LDA predicts that Zr3SSe5 (space group No. 156) (+1% biaxial strain in the (0001) plane) has a calculated direct band gap of 0.837 eV.
sX-LDA predicts that Cd2Pb2SeTe3 (space group P3m1) (on the lattice of Cd2Hg2SeTe3) has a calculated energy gap of 1.02 eV.
r2SCAN predicts that Li6AsBi (space group No. 187) has a hole conductivity effective mass (directional harmonic mean) of 0.335 m0.
r²SCAN+SOC gives CsLaSSe (space group No. 160) a calculated energy gap of 2.53 eV.
r2SCAN predicts that Ti4AuSiN2 (space group No. 187) has a phonon-limited in-plane resistivity ρab at 300 K of 24.43 μΩ cm, a c-axis electron-phonon resistivity at 300 K of 132.7 μΩ cm, an electron-phonon coupling constant λ of 0.328 and a mean free path le of conduction electrons at 300 K of 5.853 nm.
MACE-MPA-0 (machine-learned potential) predicts that RhCu2Al (space group F-43m) has a softest optical mode frequency at q = 0 (negative if unstable) of 146.0 cm⁻¹.
PBEsol gives Ba3In3Ge2SbO14 (space group No. 150) an enthalpy of formation of -2.07 eV/atom.
r²SCAN+D3(BJ) gives Al2SiO5 (space group Cmcm) a mean atomic volume of 9.1 Å³/atom. In experiments on Al2SiO5 (P-1), the volume is 9.13 Å³/atom (diffraction).
r2SCAN predicts that BaRh3B2 (space group No. 191) (+1% biaxial strain in the (0001) plane) has a calculated energy gap of 0.00 eV.
HSE06+BSE gives Li2ZrO3 (space group Cmmm) a binding energy of the lowest zero-momentum exciton of 0.889 eV, an energy of the lowest optically active exciton of 4.874 eV and an index of refraction n at a wavelength of 589 nm accounting for electron-hole attraction of 2.013.
PBEsol predicts that Ag2B2S3Se (space group No. 5) has an enthalpy of formation of -0.24 eV/atom.
r2SCAN predicts that OsSi4Sb4 (space group No. 1) (remark: doubtful) has a mean high-frequency relative permittivity of 17.70 and a n_avg (long-wavelength limit, mean over directions) of 4.208.
r2SCAN predicts that ScCuGe (space group No. 189) has a mean atomic volume of 16.1 Å³/atom.
PBEsol gives Sn5CdS6 (space group No. 12) (on the lattice of Pb5CdS6) a calculated energy gap of 0.20 eV.
HSE06 gives ZrCuGa (space group No. 187) a compression modulus of 126 GPa.
vdW-DF-C09 gives In2PbI6 (space group No. 146) an enthalpy of formation of -1.10 eV/atom.